Compound  Symmetry  System  Theory  Remark  Result  measured
monoclinic W<sub>2</sub>Ir<sub>2</sub>PO<sub>9</sub>  Pm  middle pair  r²SCAN  -  DOS near E<sub>F</sub> (about ±0.4 eV) 0.274 states/eV per atom  -
cubic Ni<sub>4</sub>TaZr  F-43m  -  r²SCAN  -  DOS near E<sub>F</sub> (about ±0.4 eV) 1.143 states/eV per atom  -
FeSi-type AlPt  -  Ru<sub>Pt</sub> center, 1 in every 16 substituted  HISS  -  DOS near E<sub>F</sub> (about ±0.4 eV) 0.261 states/eV per atom  -
rhombohedral AgPd<sub>4</sub>Sc<sub>3</sub>  R-3m  Cu<sub>Pd</sub> center (next to 3 Ag, 6 Pd and 5 Sc), 1 in every 16 substituted  GGA-PBEsol  -  DOS near E<sub>F</sub> (about ±0.4 eV) 0.592 states/eV per atom  -
tetragonal Sn<sub>4</sub>CuAg<sub>3</sub>La<sub>2</sub>  P-4m2  Sn<sub>Ag</sub><sup>0</sup> center (4-fold site), 30-atom supercell  GGA-PBEsol  -  DOS near E<sub>F</sub> (about ±0.4 eV) 0.339 states/eV per atom  -
trigonal AlAg  P-3  Ag<sub>Al</sub><sup>0</sup> center, 36-atom supercell  r²SCAN  -  DOS near E<sub>F</sub> (about ±0.4 eV) 0.228 states/eV per atom  -
paramontroseite VO2  Pnma  -  GGA-PBEsol  -  DOS near E<sub>F</sub> (about ±0.4 eV) 0.511 states/eV per atom; spin polarisation in the vicinity of the Fermi level 86.25 %; largest on-site spin moment 0.840 μB  -
NiAs-type scandium monotelluride  -  Mg<sub>Sc</sub> center, doped with 12.5% magnesium  GGA-PBEsol  -  DOS near E<sub>F</sub> (about ±0.4 eV) 0.701 states/eV per atom  -
rhombohedral Zn<sub>4</sub>Y<sub>3</sub>Mg  R-3m  Mn<sub>Mg</sub> center, 1 in every 4 substituted  r2SCAN+rVV10  -  DOS near E<sub>F</sub> (about ±0.4 eV) 0.577 states/eV per atom; spin polarisation in the vicinity of the Fermi level -0.91 %; cell spin magnetic moment 4.368 μB; largest on-site spin moment 4.381 μB  -
Mg3IrCu2  P-3m1  neutral Ir vacancy, 48-atom cell  HSEsol  -  DOS near E<sub>F</sub> (about ±0.4 eV) 0.262 states/eV per atom  -
trigonal VWTa<sub>2</sub>S<sub>8</sub>  P3m1  neutral vanadium-on-tantalum antisite (site 1 of 2), 36-atom supercell  rVV10  -  DOS near E<sub>F</sub> (about ±0.4 eV) 0.407 states/eV per atom; spin polarisation in the vicinity of the Fermi level -16.01 %; cell spin magnetic moment 5.041 μB; largest on-site spin moment 1.108 μB  -
CaMnNiP2  I-4m2  neutral Va_Ca center, periodic cell with 25 atoms  HISS  -  DOS near E<sub>F</sub> (about ±0.4 eV) 0.222 states/eV per atom  -
trigonal Cu<sub>3</sub>Co<sub>2</sub>Hf<sub>3</sub>  P31m  -  r2SCAN+rVV10  -  DOS near E<sub>F</sub> (about ±0.4 eV) 0.716 states/eV per atom  -
trigonal Co<sub>2</sub>HfP<sub>2</sub>  P-3m1  Vac<sub>Co</sub><sup>0</sup> center, 30-atom supercell  GGA-PBEsol  -  DOS near E<sub>F</sub> (about ±0.4 eV) 0.699 states/eV per atom  -
trigonal Hf<sub>2</sub>Se<sub>3</sub>Te  P3m1  Sb<sub>Te</sub> center (site 1 of 2), 1 in every 8 substituted  r²SCAN  -  DOS near E<sub>F</sub> (about ±0.4 eV) 0.144 states/eV per atom  -
CsCl-type iron monoaluminide  -  -  GGA-PBEsol  -  DOS near E<sub>F</sub> (about ±0.4 eV) 1.161 states/eV per atom; spin polarisation in the vicinity of the Fermi level -57.92 %; largest on-site spin moment 0.706 μB  ordered moment 0 μB (for Fe)
tetragonal Ir<sub>2</sub>LaGe<sub>2</sub>  P4/nmm  Vac<sub>Ge</sub><sup>0</sup> center (5-fold site), 30-atom supercell  HISS  -  DOS near E<sub>F</sub> (about ±0.4 eV) 0.393 states/eV per atom  -
K3Ta2PbO9  P-3m1  -  r²SCAN  -  DOS near E<sub>F</sub> (about ±0.4 eV) 0.455 states/eV per atom  -
CaF2-type platinum dialuminide  -  Ag<sub>Pt</sub> center, 1 in every 8 substituted  r²SCAN  -  DOS near E<sub>F</sub> (about ±0.4 eV) 0.365 states/eV per atom  -
monoclinic Bi<sub>2</sub>Cu<sub>2</sub>LaS<sub>2</sub>O<sub>4</sub>  C2/m  Cl<sub>S</sub> center, 1 in every 8 substituted  rVV10  doubtful: it relaxed to a cell whose proportions differ from the given one's by over 8%  DOS near E<sub>F</sub> (about ±0.4 eV) 0.298 states/eV per atom  -
Nb6C3N  R3  B substituting for C (site 1 of 3), 1 in 12  r2SCAN+SOC  -  DOS near E<sub>F</sub> (about ±0.4 eV) 0.425 states/eV per atom  -
triclinic GaPdF<sub>6</sub>  P-1  Vac<sub>Ga</sub><sup>0</sup> center, 32-atom supercell  AM05  -  DOS near E<sub>F</sub> (about ±0.4 eV) 0.530 states/eV per atom  -
WPt6Ni  P4/mmm  Au substituting for Pt (next to 8 Pt and 4 W), 1 in 24  r²SCAN  -  DOS near E<sub>F</sub> (about ±0.4 eV) 0.762 states/eV per atom; spin polarisation in the vicinity of the Fermi level -27.82 %; cell spin magnetic moment 5.512 μB; largest on-site spin moment 1.009 μB  -
tetragonal In<sub>6</sub>Co  P4/mmm  -  BEEF-vdW  -  DOS near E<sub>F</sub> (about ±0.4 eV) 0.593 states/eV per atom  -